Simulation summary

Task: estimate the r2SCAN meta-GGA result for Ga2Al4CrV4SiO24 (No. 1).
Answer: bulk modulus K 109 GPa

Q: What does r2SCAN meta-GGA give for MnPdGe (No. 46)?
A: The maximum local magnetic moment is 3.95 μB, the magnetization is 0.95 T, the magnitude of the spin polarisation of the Fermi-level density of states is 13 % and the lowest energy among non-FM spin configurations, referenced to FM is 15 meV per magnetic atom.
Measurements on MnPdGe (P-62m) find a saturation moment per atom of 1.167 μB (powder, 6 K, saturation magnetization).

Task: estimate the DFT (PBEsol) result for TiO2 (titanium dioxide) (No. 150).
Answer: bulk modulus K 214 GPa
In the lab, TiO2 (tetragonal) shows a bulk modulus of 206 GPa (polycrystal, 293 K, isotropic average from single-crystal data).

Task: estimate the r2SCAN meta-GGA result for the (0001) surface of RhZr2Te6 (P-3m1).
Answer: E_vac − E_F 4.98 eV

Q: What does r2SCAN+rVV10 give for the (0 1 0) surface of Cs3AsS4 (cesium tetrathioarsenate) (No. 62)?
A: The surface energy σ is 0.27 J m⁻².

Q: What does HSE06 hybrid DFT give for Bi2WO6 (bismuth tungstate) (No. 19)?
A: The calculated energy band gap is 3.42 eV.

Q: What does r2SCAN+rVV10 give for the point defect V_Ge^{×} in Ba3GeTe5 (No. 140)?
A: The M_tot(with vacancy) − M_tot(pristine) is 0.00 μB.

Q: What does r2SCAN meta-GGA give for CsPd2As2 (No. 12)?
A: The bulk modulus K is 36 GPa.

Task: estimate the r2SCAN0 result for Sr8Ca7AuO16 (No. 12).
Answer: magnetization M 0.03 μB/atom

Q: What does r2SCAN+U give for SrCu2O4 (I41/a)?
A: The density ρ is 5.51 g/cm^3 and the energy relative to competing phases is -37 meV atom⁻¹.

Task: estimate the HSE06 hybrid DFT result for La2OCl4 (No. 11).
Answer: calculated energy band gap 5.02 eV

Q: What does r2SCAN+rVV10 give for GdAs31Te16Se32 (No. 8)?
A: The formation enthalpy is -0.15 eV atom⁻¹.

Q: What does r2SCAN meta-GGA give for the (0 1 0) surface of Ca2VWO6 (No. 14)?
A: The non-dissociative CH4 adsorption energy with the r2SCAN functional is -0.22 eV.

Q: What does an optimally tuned hybrid (PBE-based, with a spin-orbit correction) give for Zn2GaSbN4 (No. 31)?
A: The calculated E_g^dir − E_g (optimally tuned hybrid) is 0.00 eV.

Q: What does r2SCAN meta-GGA give for MnZr4N5 (I4/m)?
A: The formation enthalpy is -1.69 eV atom⁻¹.

Task: estimate the HSE06 hybrid DFT result for BaSrV4N8 (No. 162).
Answer: calculated energy band gap 2.27 eV

Q: What does r2SCAN meta-GGA give for Ta5B2C4 (P-6m2)?
A: The elastic shear modulus is 218 GPa and the Young's modulus E is 537 GPa.

Task: estimate the r2SCAN+rVV10 result for Pb5Ti4O13 (No. 5).
Answer: density ρ 8.33 g/cm^3 and cohesive energy 5.75 eV atom⁻¹

Task: estimate the r2SCAN meta-GGA result for BiAlO4 (No. 13).
Answer: formation enthalpy -1.88 eV atom⁻¹

Task: estimate the RPBE result for the (1 1 0) surface of YMg4Cu (No. 65).
Answer: H adsorption energy (RPBE) -0.17 eV

Q: What does HSE06 hybrid DFT give for Li2SrO2 (No. 164)?
A: The magnetization M is 0.00 μB/atom.

Q: What does r2SCAN meta-GGA give for Pt2CoAl (No. 123)?
A: The bulk modulus K is 213 GPa.

Task: estimate the r2SCAN meta-GGA result for the (1 0 0) surface of Cs2La2Ti3O10 (No. 14).
Answer: ionisation energy 2.99 eV

Task: estimate the r2SCAN meta-GGA result for Nb3Al2C2 (No. 187).
Answer: formation enthalpy -0.45 eV atom⁻¹

Q: What does HSE06 hybrid DFT give for AgGeH2SI3 (Cc)?
A: The calculated smallest direct gap is 2.41 eV and the density ρ is 3.83 g/cm^3.

Task: estimate the RPBE result for the (1 1 0) surface of Mg8Ni15RuIn8 (No. 216).
Answer: N adsorption energy (RPBE) -0.69 eV, O adsorption energy (RPBE) -0.65 eV and RPBE adsorption energy difference E_ads(N) − E_ads(O) -0.04 eV

Q: What does r2SCAN meta-GGA give for the (0 0 1) surface of Al32AsP31 (No. 6)?
A: The surface energy σ is 0.36 J m⁻².

Q: What does r2SCAN meta-GGA give for GaHf2AsSeS (No. 115)?
A: The density ρ is 9.38 g/cm^3, the cohesive energy is 5.19 eV atom⁻¹ and the density of states at the Fermi level is 0.12 per eV per atom.

Task: estimate the r2SCAN meta-GGA result for Ca8AuB5N10 (No. 123).
Answer: bulk modulus K 71 GPa

Q: What does LDA against the same structure relaxed again give for ScZrNi (No. 127) (compare: structure)?
A: The LDA energy above the lower-energy polymorph in the trial report is 64 meV atom⁻¹.

Task: estimate the r2SCAN meta-GGA result for AlSiCN (No. 31).
Answer: calculated energy band gap 1.82 eV

Task: estimate the r2SCAN meta-GGA result for MoCoP (P-62m).
Answer: elastic shear modulus 141 GPa and Young's modulus E 360 GPa